Within DFT (r2SCAN), InGa2Sb3 [P3m1, #156] is found to have an average volume per atom of 30.8 A^3/atom. Within GFN1-xTB (tight binding), Ge13Si3 [Cm] is found to have an average volume per atom of 23.9 A^3/atom. Within PET-OMAD-S (machine-learned potential), Pb2ZrSnO6 [Pmm2, #25] (biaxially strained by +0.5% in the (001) plane) is found to have an average volume per atom of 14.1 A^3/atom. Within DFT-PBEsol, PbSnSe2 [R-3m] is found to have an average volume per atom of 27.8 A^3/atom. As measured, HfO2 (P21/c) has a volume of 11.53 Å³/atom (diffraction). Within MACE-MPA-0 (machine-learned potential), monoclinic HfO2 [P21/c, #14] is found to have an average volume per atom of 11.8 A^3/atom. Within DFT-PBEsol, K2PtBr4 [P4/mmm, #123] is found to have an average volume per atom of 33.0 A^3/atom. ordered ZnS0.5Se0.5 [P3m1, #156] was studied in PBE+D3, where its average volume per atom equals 21.1 A^3/atom. Within Stillinger-Weber (force field), Cd3HgZn2Se6 [Cm] is found to have an average volume per atom of 26.0 A^3/atom.